HgAlW2O8 (C2/c) by GGA-PBE -> near-Fermi-level density of states (DOS, window half-width ≈ 0.4 eV) 0.248 states/eV per atom
LiMn4O8 (R-3m), +2% uniaxial strain along [0001] by GGA-PBEsol -> volume 10.8 Å3/atom; vs observed: unstrained LiMn4O8 (P213): volume = 10.42 Å³/atom (293 K, diffraction)
Ho9V4B (Cmcm) by GGA-PBE -> volume 23.9 Å3/atom
monoclinic silica (C2, monoclinic) by GGA-PBEsol -> lowest zone-center optical phonon frequency (negative if imaginary) 48.50 1/cm, mean high-frequency relative permittivity 2.051, isotropically averaged refractive index n(λ → ∞) 1.432; vs observed: SiO2 (amorphous): electronic permittivity = 2.15 (high-frequency dielectric constant); SiO2 (quartz, P3121): refractive index = 1.544 (at 589 nm, birefringent)